DFT results

* Cs₂PbCl₂At₂ (space group I4/mmm, tetragonal), pressurized to 1.5 GPa: PET-MAD-S 1.6 (machine-learned potential) volume per atom 41.9 A^3/atom
* W₃Rh₅ (space group Amm2, orthorhombic): r2SCAN volume per atom 14.3 A^3/atom
* HfNb (space group Fd-3m, cubic): r²SCAN+rVV10 volume per atom 19.6 A^3/atom
* LaPdGa₂Al₄ (space group P4/mmm, tetragonal): r²SCAN+SOC volume per atom 18.8 A^3/atom
* CuNiGe₄ (space group R-3m, rhombohedral): PBEsol volume per atom 15.9 A^3/atom
* SrZn2PtGe (space group I4mm): LDA volume per atom 18.9 A^3/atom
* YWN3 (space group R3c), at 10 GPa: r2SCAN volume per atom 11.6 A^3/atom
* Ti₃Zn₂Si (space group P4/mmm, tetragonal): SOGGA volume per atom 14.4 A^3/atom
* ramsdellite titanium dioxide (space group Pnma, orthorhombic), pressurized to 20 GPa: PET-OMAD-S (machine-learned potential) volume per atom 8.6 A^3/atom; vs measured: TiO2 (Pnma) at ambient pressure: volume = 11.43 Å³/atom (diffraction)
* BaZrO3 (space group I4/mcm): rVV10 volume per atom 15.2 A^3/atom; vs measured: BaZrO3 (Pm-3m): volume = 14.73 Å³/atom (diffraction)
* beta-tin (space group I4₁/amd, tetragonal), uniaxial [100] strain of +1%: PBEsol volume per atom 26.9 A^3/atom; vs measured: unstrained Sn (I41/amd): volume = 27.06 Å³/atom (298 K, diffraction)
* RbCsO (space group F-43m, cubic): PBEsol volume per atom 27.3 A^3/atom
* Bi₄O₇ (space group P-1, triclinic): PBEsol volume per atom 15.4 A^3/atom; vs measured: volume = 15.47 Å³/atom (diffraction)
* Ba₂Te₂SeS (space group P1, triclinic), -1.2% biaxial strain parallel to (001): vdW-DF volume per atom 39.0 A^3/atom
* HfSnSSe₃ (space group P3m1, trigonal): r²SCAN+D3(BJ) volume per atom 24.8 A^3/atom
* Si₂N₂O (disilicon dinitride oxide) (space group Cmc2₁, orthorhombic): PBEsol volume per atom 12.0 A^3/atom; vs measured: volume = 11.76 Å³/atom (diffraction)
* RaCd₂Sb₂ (space group P-3m1, trigonal): HSE06 volume per atom 34.0 A^3/atom
* FeGa2Si (space group P63/mmc), -2.4% biaxial strain in the (0001) plane: PBEsol volume per atom 13.0 A^3/atom
* Fe₂Ga₂Ge (space group P-3m1, trigonal): AM05 (remark: not the ground state) volume per atom 13.6 A^3/atom
* Sr4Ti3O10 (space group I4/mmm), +0.8% biaxial strain in the (110) plane: MACE-MPA-0 (machine-learned potential) volume per atom 13.1 A^3/atom
* MgCu2GeTe4 (space group I-42m), at 8 GPa: optPBE-vdW volume per atom 25.9 A^3/atom
* Mg₃Y₆Cu₂Ni (space group Cmmm, orthorhombic), -1% biaxial strain parallel to (010): r²SCAN+rVV10 volume per atom 23.6 A^3/atom
* CuPt (space group Pmma, orthorhombic): HISS volume per atom 13.5 A^3/atom
* Ba₄SbAs (space group Cmcm, orthorhombic): HSE06 volume per atom 41.2 A^3/atom
* IrNi₂InB (space group P4/mmm, tetragonal): LDA volume per atom 12.2 A^3/atom
* Mg₂SeTe (space group P4/mmm, tetragonal): PBEsol volume per atom 23.1 A^3/atom
* NbFe₄Au (space group F-43m, cubic): MACE-MPA-0 (machine-learned potential) volume per atom 13.4 A^3/atom
* Ta₂NbWRu₂ (space group Cmmm, orthorhombic): HSE06 volume per atom 15.9 A^3/atom
* HfMoSn2S8 (space group C2/m), -0.75% biaxial strain in the (010) plane: HSE06 volume per atom 22.9 A^3/atom
* Tl₂ZrF₆ (space group P-3m1, trigonal): PET-MAD-S 1.6 (machine-learned potential) volume per atom 17.4 A^3/atom
* Pd₃Au (space group I4/mmm, tetragonal), -2.25% biaxial strain parallel to (100): optB88-vdW volume per atom 15.8 A^3/atom
* YBaCuFeO5 (space group P4mm), -1% uniaxial strain along [001]: PBEsol (remark: not the ground state) volume per atom 12.3 A^3/atom